Calculated properties

Formula, Symmetry, System, Functional, Cell volume per atom [Å^3/atom], experiment
K4NaAlS4, "I-4, #82", -, PBE, 29.8, -
ecandrewsite (ZnTiO3), -, -, r²SCAN, 10.3, -
InBr2F, C2/m, -, r2SCAN+rVV10, 28.1, -
ErNi2B2, C2/c, -, r²SCAN, 11.8, -
TlLaO2, "P-3m1, #164", -, r²SCAN, 19.7, -
KCuH2, "I-42d, #122", -, HSE06, 13.7, -
RaAl2Ge2, P4/nmm, -, r²SCAN, 24.0, -
orthorhombic MnAl6, -, spin polarisation off, r²SCAN, 14.9, -
Sr2CoO4, "I4/mmm, #139", -, r²SCAN, 12.8, -
Ca2MgSi2O7, P-421m, -, r²SCAN, 12.7, volume = 12.93 Å³/atom (diffraction)
LaB2, P6/mmm, -, PBE, 13.7, -
Gd5Pt3, "P63/mcm, #193", -, r²SCAN, 24.9, -
La2CuGaSi, "C2/m, #12", -, r²SCAN, 23.3, -
InSnF3, "P212121, #19", -, optB86b-vdW, 19.1, -
K2Tl10U3O15, "C2/m, #12", -, r²SCAN, 19.8, -
NaLaS2, R-3m, -, PBEsol, 24.8, -
PbVO3, P4mm, -, r2SCAN+U, 13.7, "volume = 13.53 Å³/atom (300 K, diffraction)"
WNiP, "Pnma, #62", -, r²SCAN, 12.2, -
Zr3N4, "P2/c, #13", -, r²SCAN, 13.7, Zr3N4 (I-43d): volume = 10.94 Å³/atom (diffraction)
CaZrS3, "R-3, #148", -, r²SCAN, 24.0, -
BaUO4, "R-3m, #166", -, r2SCAN+rVV10, 14.8, -
Y2RuGe, "Fm-3m, #225", -, r²SCAN, 21.0, -
NaYMgCl6, C2, -, r2SCAN+rVV10, 26.3, -
KLiSiF6, "P63mc, #186", -, r²SCAN, 12.8, -